Q: What does TASK give for O4 Pb2 Sn1 (space group P1, triclinic) (under biaxial strain of +3% in the (001) plane)?
A: The calculated minimum direct band gap is 2.719 eV.

Q: What does HSE06+D3 give for O1 Se2 (space group C2, monoclinic)?
A: The calculated minimum direct band gap is 2.839 eV.

Q: What does MVS give for LiBa2CuBi2 (space group P-6m2)?
A: The calculated minimum direct band gap is 0.806 eV.

Task: estimate the GGA-PBEsol result for Cd1 S1 Se1 Zn1 (space group P3m1, trigonal) (under biaxial strain of -0.8% in the (0001) plane).
Answer: calculated minimum direct band gap 1.086 eV
In the lab, Cd0.5Zn0.5S0.5Se0.5 (wurtzite, P63mc) shows a band gap of 2.45 eV (film, 300 K, optical transmission).